Simulation summary

When BiCoO3 (Pnma, #62) is calculated with PBE+U, the net spin moment is 0.0 μB per atom. When CoPd3Fe2 (Amm2, #38) is calculated with RPBE, the net spin moment is 1.4 μB per atom. When MnFeNi6 (P4/mmm, #123) is calculated with LDA, the net spin moment is 1.1 μB per atom. When Cr4Ga4Al13 (F-43m, #216) is calculated with PBE, the net spin moment is 0.0 μB per atom. When BiFeO3 (R3c, #161) is calculated with LDA (VWN) (remark: not the ground state), the net spin moment is 0.6 μB per atom. In the lab, BiFeO3 (perovskite) shows a saturation moment per atom of 0.01 μB (in a saturating field, 5 K, weak ferromagnetism of canted antiferromagnet, epitaxial film, SQUID magnetometry). We ran r2SCAN on AgFe4V3O12 (C2/m, #12) and found that its net spin moment is 0.1 μB per atom. When VNb2O7 (Cm, #8) is calculated with r2SCAN, the net spin moment is 0.1 μB per atom. We ran vdW-DF-cx on CrFe3O6 (R3, #146) (with the lattice vectors of TiFe3O6) and found that its net spin moment is 0.8 μB per atom. When Fe7Pd (Cmmm) (-1% uniaxial strain along [100]) is calculated with LDA, the net spin moment is 2.1 μB per atom. We ran PBE on NiFe (P-6m2, #187) and found that its net spin moment is 1.6 μB per atom. In experiments on NiFe (alloy, Fm-3m), the saturation moment per atom is 1.64 μB (magnetic induction). We ran PBE on Hf2Fe21C6 (Fm-3m) and found that its net spin moment is 1.3 μB per atom. We ran PBE0 on NdPO4 (P6222) and found that its net spin moment is 0.5 μB per atom.